Simulation summary

1. tetragonal CoZrP₂ in P4/nmm, #129, +3% strain along [001], no Poisson relaxation: DFT-LDA computed band-gap energy 0.00 eV
2. orthorhombic MgZn₂O₃ in Imm2, #44: DFT (PBE) computed band-gap energy 1.51 eV [expt.: MgZn2O3 (alloy, P63mc): band gap = 3.99 eV (film, optical transmission)]
3. orthorhombic Ge₂N₂O in Cmc2₁, #36, (010) in-plane biaxial strain of -3%: rSCAN computed band-gap energy 3.27 eV
4. anatase-type ZrO₂: PBE0 computed band-gap energy 6.37 eV [expt.: ZrO2 (phase not stated): band gap = 5.8 eV (indirect)]